Simulation summary

formula & space group & case & functional & remark & result & expt. \\
\hline
Pb2SeTe & C2/m & (100) surface, 14.5 Å film & PBEsol & - & EA 3.63 eV & - \\
WSSe & - & neutral V(S) in a sheet, simulation box of 36 atoms & PBE & doubtful & EA 4.48 eV & - \\
bismuth telluride & R-3m & 2D form, 2 layers thick & PBE+D3(BJ) & - & EA 4.42 eV & Bi2Te3 (R-3m): electron affinity = 5.2 eV \\
RuNiAl4 & R-3m & - & PBEsol & - & cell parameter a 4.030 Å; length of lattice vector c 20.08 Å; volumetric mass density 4.720 g/cc; mean nearest-neighbor separation 2.462 Å; minimum nearest-neighbour distance 2.453 Å & - \\
MgZn2Te3 & P3m1 & - & r²SCAN & - & E_form -0.71 eV atom⁻¹ & - \\
Hf3C2N & Immm & (001) facet, 9.7-Å-thick slab & PBEsol & - & DOS near EF (about ±0.2 eV) 0.410 states/eV per atom & - \\
MoReS3Se & P3m1 & As(Se), 1 out of 4 & MACE-MPA-0 (machine-learned potential) & doubtful: it includes the strain energy of another functional's geometry & substitution energy -0.33 eV & - \\
Sn3GeO8 & Pmm2 & neutral V(Sn) (site 1 of 6), 24-atom supercell, referenced to the pure elements & SevenNet-l3i5 (machine-learned potential) & - & defect formation enthalpy ΔHf 11.39 eV & - \\
GaAl5As4Sb2 & P1 & Si(Al) (site 3 of 5), 1 out of 10 & HSE06 & doubtful & total spin moment per cell 0.488 μ_B; maximum site-projected spin moment 0.039 μ_B & - \\
Mo4STe7 & P3m1 & neutral V(Te) (site 3 of 7), simulation box of 36 atoms & r²SCAN & doubtful & total spin moment per cell 0.124 μ_B; maximum site-projected spin moment 0.062 μ_B & - \\
TaNbPdS6 & - & 2D form & PBEsol & - & mean nearest-neighbor separation 2.390 Å; out-of-plane distance between the outermost atoms 3.656 Å; cell parameter a 3.229 Å; b 17.98 Å; mean separation ⟨d⟩ between tantalum and its 7 closest neighbors 2.488 Å; mean separation ⟨d⟩ between niobium and its 7 closest neighbors 2.490 Å & - \\
Al3GaO6 & Cm & Zn(Ga), 1 out of 4 & PBEsol0 & - & theoretical maximum bandgap in the neighbourhood of the Fermi energy 4.881 eV; theoretical E_LUMO − E_HOMO 0.913 eV; total spin moment per cell 1 μ_B; maximum site-projected spin moment 0.199 μ_B & Al3GaO6 (alloy, R-3c): band gap = 7.88 eV (film, XPS energy-loss onset) \\
WMoO6 & Pmn21 & 2D form, 2 layers thick & r²SCAN & - & theoretical band gap 1.42 eV & - \\
Cu2SnMoS6 & R3 & - & RPBE & - & DOS near EF (about ±0.4 eV) 0.380 states/eV per atom & - \\
AuGa & Pnma & Si(Ga), 12.5% Si substitution & PBE & doubtful: the k-mesh, or the interpolation on it, may be too coarse & DOS near EF (about ±0.4 eV) 0.288 states/eV per atom & - \\
half-Heusler lithium zinc phosphide & - & (110) facet, 10.2-Å-thick slab & PBE0@PBE & - & ionisation energy 5.04 eV & - \\
Ge2TeSe & Pmc21 & 2D form, 2 layers thick & PBE0@PBE & doubtful: the cells may differ in a second way, such as a distortion that only some of them made, so their differences needn't come from the stated change & EA 3.21 eV & - \\
Sc2InGaO6 & R3 & Cd(Ga), 1 out of 4 & r²SCAN & - & total spin moment per cell 0.999 μ_B; maximum site-projected spin moment 0.116 μ_B & - \\
MgBC & P-6m2 & - & PBEsol & - & DOS near EF (about ±0.4 eV) 0.166 states/eV per atom & - \\
MoGeSi & I4mm & (110) surface, 4.6 Å film & PBE & - & vacuum work function 4.39 eV & - \\
CrB-type ScSi & Cmcm & - & PET-OMAD-S (machine-learned potential) & - & V/N 17.6 Å^3/atom & - \\
PbSnS2 & Amm2 & (010) facet, 6.1-Å-thick slab & PET-OMAD-S (machine-learned potential) & - & γ_surf 0.56 J/m² & - \\
Nb4AsP3 & Pmm2 & Zr(Nb) (site 3 of 4), 25% Zr-doped, -2% (001) epitaxial strain ({001} in tetragonal indexing) & LDA+SOC & - & DOS near EF (about ±0.4 eV) 0.523 states/eV per atom & - \\
yttrium oxide & R-3c & neutral V(Y), O-rich environment, 30 atoms per supercell & PBE & - & defect formation enthalpy ΔHf 4.14 eV & - \\